PET-OMat-S (machine-learned potential) run on ordered Pt₃Si₀.₅Ge₁.₅ [C2/m] finished: energy of formation = -0.48 eV per atom
DD-r2SCANH run on ilmenite CdSnO₃, +1.5% uniaxial strain along [11-20] finished: calculated smallest direct gap = 3.744 eV [expt.: unstrained CdSnO3 (ilmenite, R-3): band gap 3.07 eV]
r2SCAN run on ThSi2-type YSi₂ [I4₁/amd], +0.5% biaxial strain in the (001) plane finished: density of states within about 0.2 eV of the Fermi level = 0.416 states/eV per atom, energy relative to the unstrained cell = 0.255 meV/atom, mean in-plane stress, positive in tension = 0.438 GPa
PBE0-1/3 run on LiO [C2/m], -3.6% uniaxial strain along [010] finished: calculated band gap = 6.56 eV [expt.: unstrained LiO (P63/mmc): optical gap 3.0 eV (powder, 295 K, UV/Vis diffuse reflectance)]
DD-r2SCANH run on AlBN₂ [P4̄m2], +2% biaxial strain in the (001) plane finished: calculated band gap = 4.82 eV
PET-OMat-S (machine-learned potential) run on Sn₂Pb₅Si [R3m] finished: shear modulus (Hill average) = 10.31 GPa, Young's modulus (Hill average) = 27.87 GPa, elastic constant C11 = 46.73 GPa, elastic constant C12 = 25.25 GPa, elastic constant C13 = 20.94 GPa, elastic constant C33 = 53.03 GPa
PET-MAD-S 1.6 (machine-learned potential) run on Cu₂ZnSiS₂Te₂ [C2], -1.5% biaxial strain in the (001) plane finished: lowest optical phonon at the zone centre (negative if imaginary) = 69.61 cm⁻¹
r2SCAN run on RhCuTe₄ [P2/m], +1.6% uniaxial strain along [100], other dimensions held finished: mean distance to the nearest neighbour = 2.622 Å, shortest distance from Cu to its first shell of neighbours = 2.576 Å, longest distance from Cu to its first shell of neighbours = 3.128 Å
r2SCAN+D3(BJ) run on Ag₆N₂O₆SeS [R3] finished: energy of formation = -0.28 eV per atom
PBEsol run on GaAl3AsSb3 [R3m] finished: lowest optical phonon at the zone centre (negative if imaginary) = 39.16 cm⁻¹
MACE-MPA-0 (machine-learned potential) run on AgNbMoAl [P4mm] finished: volume = 17.1 Å³ per atom
PET-OMAD-S (machine-learned potential) run on Ta₂Si [I4/mcm], +1.5% biaxial strain in the (001) plane finished: energy relative to the unstrained cell = 6.444 meV/atom, mean in-plane stress, positive in tension = 4.329 GPa
HSE06 run on NaBiSn₂O₆ [Imm2] finished: calculated smallest direct gap = 4.366 eV
HSE06 run on Hg₃Mn₃Se₄Te₂ [P3m1] (remark: not the ground state) finished: density of states within about 0.4 eV of the Fermi level = 0.025 states/eV per atom, spin polarisation near the Fermi level = 83.68 %, largest spin moment on one atom = 4.593 μB
r2SCAN run on Be₂TeO [P4̄m2] finished: volume = 13.6 Å³ per atom
r2SCANh run on ordered Hg₀.₂₅Zn₀.₅Cd₀.₂₅S₀.₂₅Se₀.₇₅ [Cm], -0.75% biaxial strain in the (001) plane finished: calculated band gap = 1.31 eV